{"formula": "ordered In₀.₅Ga₀.₅Sb", "sg": "No. 156", "xc": "PBE", "remark": "doubtful", "elastic constant C44 [GPa]": 18.58, "Poisson's ratio (Voigt–Reuss–Hill average)": 0.260, "empirically predicted hardness HV [GPa]": 3.412, "speed of sound (longitudinal, polycrystalline) [km/s]": 3.613, "speed of sound (shear waves, polycrystal) [km/s]": 2.056, "Debye characteristic temperature from elastic data [K]": 211.6}
{"formula": "ZrN", "sg": "No. 225", "case": "with the lattice vectors of NbN", "xc": "revPBE", "elastic constant C44 [GPa]": 125.8, "Poisson's ratio (Voigt–Reuss–Hill average)": 0.288, "speed of sound (longitudinal, polycrystalline) [km/s]": 8.959, "speed of sound (shear waves, polycrystal) [km/s]": 4.885, "Debye characteristic temperature from elastic data [K]": 731.4, "expt.": "unstrained ZrN (Fm-3m): Poisson's ratio = 0.26, Debye temperature = 515 K (calorimetric); unstrained ZrN (rock salt, Fm-3m): C44 = 138 GPa"}
{"formula": "Ag₃Hg", "sg": "No. 221", "xc": "revPBE", "elastic constant C44 [GPa]": 44.45, "Poisson's ratio (Voigt–Reuss–Hill average)": 0.362, "speed of sound (longitudinal, polycrystalline) [km/s]": 3.309, "speed of sound (shear waves, polycrystal) [km/s]": 1.540, "Debye characteristic temperature from elastic data [K]": 192.9}
{"formula": "La₃BiO₄Cl₄", "sg": "No. 107", "xc": "MACE-MPA-0 (machine-learned potential)", "elastic constant C44 [GPa]": 17.92, "Poisson's ratio (Voigt–Reuss–Hill average)": 0.321, "speed of sound (longitudinal, polycrystalline) [km/s]": 3.966, "speed of sound (shear waves, polycrystal) [km/s]": 2.034, "Debye characteristic temperature from elastic data [K]": 250.9}
{"formula": "GaAl4PAs4", "sg": "R3m", "xc": "GFN1-xTB (tight binding)", "elastic constant C44 [GPa]": 26.14, "Poisson's ratio (Voigt–Reuss–Hill average)": 0.299, "empirically predicted hardness HV [GPa]": 4.579, "speed of sound (longitudinal, polycrystalline) [km/s]": 5.251, "speed of sound (shear waves, polycrystal) [km/s]": 2.811, "Debye characteristic temperature from elastic data [K]": 333.6}
{"formula": "LiInTe2", "sg": "R3m", "xc": "PET-OMat-S (machine-learned potential)", "elastic constant C44 [GPa]": 1.37, "Poisson's ratio (Voigt–Reuss–Hill average)": 0.421, "speed of sound (longitudinal, polycrystalline) [km/s]": 2.328, "speed of sound (shear waves, polycrystal) [km/s]": 0.858, "Debye characteristic temperature from elastic data [K]": 89.44}
{"formula": "Ba₂SrZr₃O₉", "sg": "No. 164", "xc": "SevenNet-l3i5 (machine-learned potential)", "elastic constant C44 [GPa]": 94.16, "Poisson's ratio (Voigt–Reuss–Hill average)": 0.261, "speed of sound (longitudinal, polycrystalline) [km/s]": 6.819, "speed of sound (shear waves, polycrystal) [km/s]": 3.877, "Debye characteristic temperature from elastic data [K]": 518.0}
{"formula": "NbSiC2", "sg": "R3m", "xc": "PET-OMAD-S (machine-learned potential)", "elastic constant C44 [GPa]": 47.69, "Poisson's ratio (Voigt–Reuss–Hill average)": 0.326, "speed of sound (longitudinal, polycrystalline) [km/s]": 7.782, "speed of sound (shear waves, polycrystal) [km/s]": 3.958, "Debye characteristic temperature from elastic data [K]": 574.1}
{"formula": "face-centered cubic Au", "xc": "LDA", "elastic constant C44 [GPa]": 39.60, "expt.": "C44 = 42.4 GPa (cubic, 298 K)"}
{"formula": "YAlN₂", "sg": "No. 187", "xc": "MACE-MPA-0 (machine-learned potential)", "elastic constant C44 [GPa]": 107.6, "Poisson's ratio (Voigt–Reuss–Hill average)": 0.314}
{"formula": "Ag₃AuCl₄", "sg": "No. 215", "xc": "GFN1-xTB (tight binding)", "elastic constant C44 [GPa]": 7.47, "Poisson's ratio (Voigt–Reuss–Hill average)": 0.440, "speed of sound (longitudinal, polycrystalline) [km/s]": 3.188, "speed of sound (shear waves, polycrystal) [km/s]": 1.046, "Debye characteristic temperature from elastic data [K]": 117.0}
{"formula": "Mn₂Co₃Pd₃", "sg": "No. 115", "xc": "MACE-MPA-0 (machine-learned potential)", "elastic constant C44 [GPa]": 94.32}
{"formula": "Bi2FeNiO6", "sg": "R3", "xc": "SevenNet-l3i5 (machine-learned potential)", "elastic constant C44 [GPa]": 43.33, "Poisson's ratio (Voigt–Reuss–Hill average)": 0.246, "speed of sound (longitudinal, polycrystalline) [km/s]": 3.796, "speed of sound (shear waves, polycrystal) [km/s]": 2.204, "Debye characteristic temperature from elastic data [K]": 311.6}
{"formula": "Cs₂PbSnCl₆", "sg": "No. 123", "xc": "MACE-MPA-0 (machine-learned potential)", "elastic constant C44 [GPa]": 6.91, "Poisson's ratio (Voigt–Reuss–Hill average)": 0.296, "speed of sound (longitudinal, polycrystalline) [km/s]": 3.181, "speed of sound (shear waves, polycrystal) [km/s]": 1.713, "Debye characteristic temperature from elastic data [K]": 171.0}
{"formula": "Bi2O2Te", "sg": "I4/mmm", "case": "on the lattice of Bi2O2Se", "xc": "PBEsol", "elastic constant C44 [GPa]": 58.34, "Poisson's ratio (Voigt–Reuss–Hill average)": 0.306, "speed of sound (longitudinal, polycrystalline) [km/s]": 4.240, "speed of sound (shear waves, polycrystal) [km/s]": 2.241, "Debye characteristic temperature from elastic data [K]": 283.3}
{"formula": "ordered Ge₀.₇₅Sn₀.₂₅", "sg": "No. 115", "xc": "PBE", "elastic constant C44 [GPa]": 42.39, "Poisson's ratio (Voigt–Reuss–Hill average)": 0.229, "empirically predicted hardness HV [GPa]": 5.197, "speed of sound (longitudinal, polycrystalline) [km/s]": 4.340, "speed of sound (shear waves, polycrystal) [km/s]": 2.573, "Debye characteristic temperature from elastic data [K]": 283.2}